Simulation summary

DFT (r2SCAN) predicts that B2 MgY (+0.8% uniaxial deformation along [110]) has a calculated band gap of 0.0 eV.
DFT (PBEsol) predicts that LiIr (P-6m2, no. 187) has a calculated band gap of 0.0 eV.
DFT (PBE) gives SnSiO4 (I-4) (on the lattice of GeSiO4) a calculated band gap of 3.3 eV.
HSE06+D3(BJ) gives ordered In$_{0.25}$Al$_{0.75}$As (P-43m, no. 215) a calculated band gap of 2.2 eV.
hybrid DFT (HSE06) gives rock-salt PbSe (Fm-3m, no. 225) (at 8 GPa) (remark: doubtful: the step to a band edge, which was taken from another method's bands, may not hold here) a calculated band gap of 0.0 eV. In the lab, PbSe (NaCl type, Fm-3m) at ambient pressure shows a band gap of 0.26 eV (at L).
vdW-DF-C09 gives MgZn$_2$Te$_3$ (I-4m2, no. 119) a calculated band gap of 1.5 eV.
HSE06@PBE predicts that GaBP$_2$ (P3m1, no. 156) has a calculated band gap of 1.0 eV.
PBE0 gives zinc-blende CdTe (F-43m) a calculated band gap of 2.1 eV. In experiments on CdTe (F-43m), the band gap is 1.5 eV (sphalerite, at Γ).
LDA+SOC gives cubic AlP a calculated band gap of 1.4 eV. Experimentally, it has a band gap of 2.5 eV (300 K).
RPBE predicts that fluorite-type CoSi$_2$ (Fm-3m, no. 225) (-1% uniaxial deformation along [001]) has a calculated band gap of 0.0 eV.
DFT (PBE) gives YGaN$_2$ (P-4m2, no. 115) (+1.5% (110) biaxial strain) a calculated band gap of 0.5 eV.
PBEsol+SOC gives Fe (Fm-3m, no. 225) (remark: doubtful) a calculated band gap of 0.0 eV. When Fe (Im-3m) is measured, the band gap is 0 eV (a metal, no gap).
DFT (LDA) predicts that HfSiC2 (R3m) (+2% uniaxial strain along [0001]) has a calculated band gap of 1.1 eV.
DFT (PBEsol) gives MgZn$_2$O$_3$ (I-4m2, no. 119) (+1% (100) biaxial strain) a calculated band gap of 1.3 eV. In experiments on MgZn2O3 (alloy, P63mc), the band gap is 3.99 eV (film, optical transmission).
RPBE predicts that ordered Ga$_{0.5}$Al$_{0.5}$N (P3m1, no. 156) (-1.2% (0001) biaxial strain) has a calculated band gap of 2.7 eV.
DFT (PBEsol) predicts that famatinite-type In$_{0.25}$Ga$_{0.75}$P has a calculated band gap of 1.3 eV.
DFT (PBE) gives IrAl$_3$ (P6$_3$/mmc, no. 194) a calculated band gap of 0.0 eV.
LDA+SOC gives shandite-type Ni3Sn2S2 (R-3m) (+2.4% uniaxial strain along [0001], other dimensions held) a calculated band gap of 0.0 eV. Measurements on unstrained Ni3Sn2S2 (R-3m) find a band gap of 0 eV (metallic, no gap).
PBE0 predicts that NaHF$_2$ (R-3m, no. 166) (at 2 GPa) has a calculated band gap of 10.1 eV.
DFT (r2SCAN) predicts that cubic ScN (+2% [001] uniaxial strain, lateral dimensions fixed) has a calculated band gap of 0.3 eV. When unstrained ScN (Fm-3m) is measured, the band gap is 0.9 eV.
HSE06@PBE predicts that CaMg$_2$Bi$_2$ (P-3m1, no. 164) has a calculated band gap of 1.2 eV.
GW (G0W0 from PBE) predicts that quartz (SiO$_2$) (P3$_1$21, no. 152) (at 8 GPa) has a calculated band gap of 9.3 eV. When SiO2 (quartz, P3121) at ambient pressure is measured, the band gap is 9.0 eV (approximate).
HSE06@PBE gives BN (F-43m) a calculated band gap of 5.9 eV. As measured, it has a band gap of 6.1 eV (zinc blende, indirect).
DFT (PBE) predicts that breithauptite (NiSb) (P6$_3$/mmc, no. 194) (at 20 GPa) has a calculated band gap of 0.0 eV.
DFT (r2SCAN) gives HgAlGaS$_4$ (I-4, no. 82) a calculated band gap of 2.4 eV.
AM05 gives Cu$_3$Sn (Pm-3m, no. 221) (same cell size and shape as Pt$_3$Sn) a calculated band gap of 0.0 eV. When unstrained Cu3Sn (phase not stated) is measured, the band gap is 0 eV (a metal, no gap).
DFT (PBE) gives HfZr2CN2 (I4mm) a calculated band gap of 0.0 eV.
PBE0@PBE predicts that antifluorite Li$_2$S has a calculated band gap of 5.0 eV.
GW (G0W0 from PBE) gives KTaO$_3$ (Pm-3m, no. 221) a calculated band gap of 3.4 eV. Measurements on it find a band gap of 3.57 eV (cubic perovskite, electroreflectance).
AM05 gives CsCl-type SiRu (Pm-3m) a calculated band gap of 0.0 eV. Experimentally, SiRu (P213) has a band gap of 0.26 eV (electrical transport).
GW (G0W0 from PBE) gives NaCl (at 4 GPa) a calculated band gap of 8.6 eV. As measured, NaCl (Fm-3m) at ambient pressure has a band gap of 8.8 eV (single crystal, approximate, from Wannier-Mott exciton series limit).
PBE+D4 gives GaAs a calculated band gap of 0.5 eV. In experiments on it, the band gap is 1.42 eV (300 K, bulk).